According to r2SCAN-L, a neutral tantalum vacancy defect (v_Ta) in scandium orthotantalate (P2/m, monoclinic) (24-atom cell) (remark: doubtful: the cell, or its vacuum, may be too small for this result) has a calculated widest DOS gap near the Fermi level E_F of 2.747 eV and a calculated energy gap between occupied and unoccupied states of 0.931 eV.

According to DFT (LDA), CuCNS (P63mc, hexagonal) has a calculated widest DOS gap near the Fermi level E_F of 2.029 eV and a calculated energy gap between occupied and unoccupied states of 2.029 eV. Experiment gives CuCNS (P63mc) a band gap of 3.6 eV.

At the AM05 level, a substitutional zirconium impurity at the zinc site (Zr_Zn) in CZSiS (Pmn21, orthorhombic) (1 in 4) shows a calculated widest DOS gap near the Fermi level E_F of 1.398 eV and a calculated energy gap between occupied and unoccupied states of 0.083 eV. In the lab, undoped Cu2ZnSiS4 (wurtz-stannite, Pmn21) shows a band gap of 2.97 eV (300 K, indirect).

At the r2SCAN0 level, a neutral tin-on-silicon antisite defect (Sn_Si) (site 2 of 4) in ordered Sn0.25Si0.25Ge0.5 (Cm, monoclinic) (32-atom cell) shows a calculated widest DOS gap near the Fermi level E_F of 1.342 eV and a calculated energy gap between occupied and unoccupied states of 1.342 eV.

At the OFR2 level, a substitutional lead impurity at the silicon site (Pb_Si) in SiSTe (P-1, triclinic) (1 in 12) shows a calculated widest DOS gap near the Fermi level E_F of 1.124 eV and a calculated energy gap between occupied and unoccupied states of 1.124 eV.

At the HISS level, a neutral oxygen vacancy defect (v_O) (next to 1 Al and 3 Mg) in MgLuAlO4 (R3m, rhombohedral) (28-atom cell) shows a calculated widest DOS gap near the Fermi level E_F of 3.510 eV and a calculated energy gap between occupied and unoccupied states of 3.510 eV.

According to DD-PBE0, antifluorite dimagnesium silicide has a calculated widest DOS gap near the Fermi level E_F of 0.492 eV and a calculated energy gap between occupied and unoccupied states of 0.492 eV. In the lab, Mg2Si (Fm-3m) shows a band gap of 0.77 eV (antifluorite, 0 K).

According to WC, Sn substituting for Al in ScIn2AlN4 (P3m1) (1 in 4) has a calculated widest DOS gap near the Fermi level E_F of 0.613 eV and a calculated energy gap between occupied and unoccupied states of 0.000 eV.

According to r2SCAN+rVV10, a neutral germanium vacancy defect (v_Ge) in InSbGeTe4 (R3m, rhombohedral) (28-atom cell) has a calculated widest DOS gap near the Fermi level E_F of 0.311 eV and a calculated energy gap between occupied and unoccupied states of 0.000 eV.

According to DSH, LaLuNb2O8 (P2) has a calculated widest DOS gap near the Fermi level E_F of 6.168 eV and a calculated energy gap between occupied and unoccupied states of 6.168 eV.

At the DFT-HSE06 level, a substitutional sodium impurity at the zinc site (Na_Zn) in rock salt zinc(II) oxide (1 in 27) shows a calculated widest DOS gap near the Fermi level E_F of 2.716 eV, a calculated energy gap between occupied and unoccupied states of 0.000 eV and a largest local spin magnetic moment μ_spin of 0.055 μ_B. Experiment gives undoped ZnO (phase not stated) a band gap of 3.2 eV (probably optical gap).

According to DFT-HSE06, InGa2P3 (Pmn21, orthorhombic) has a calculated widest DOS gap near the Fermi level E_F of 2.059 eV and a calculated energy gap between occupied and unoccupied states of 2.059 eV.

At the DFT-HSE06 level, a substitutional boron impurity at the carbon site (B_C) in rubidium cyanamide (C2/m, monoclinic) (1 in 7) shows a calculated widest DOS gap near the Fermi level E_F of 2.305 eV, a calculated energy gap between occupied and unoccupied states of 1.692 eV, a total magnetization of the cell of 1 μ_B and a largest local spin magnetic moment μ_spin of 0.281 μ_B.

At the DD-PBE0 level, perovskite LaZrNO2 shows a calculated widest DOS gap near the Fermi level E_F of 2.864 eV and a calculated energy gap between occupied and unoccupied states of 2.864 eV. As measured, it has a band gap of 2.8 eV.

According to DD-r2SCANH, Li2ZnGeSe4 (Pc) has a calculated widest DOS gap near the Fermi level E_F of 3.409 eV and a calculated energy gap between occupied and unoccupied states of 3.409 eV. When Li2ZnGeSe4 (Pc) is measured, the band gap is 2.5 eV (powder, diffuse reflectance).

According to DFT-HSE06, a substitutional sulfur impurity at the bromine site (S_Br) (site 1 of 2) in Na2PbMnBr6 (R3, rhombohedral) (1 in 18) has a calculated widest DOS gap near the Fermi level E_F of 2.554 eV, a calculated energy gap between occupied and unoccupied states of 0.818 eV, a total magnetization of the cell of 14 μ_B and a largest local spin magnetic moment μ_spin of 4.669 μ_B.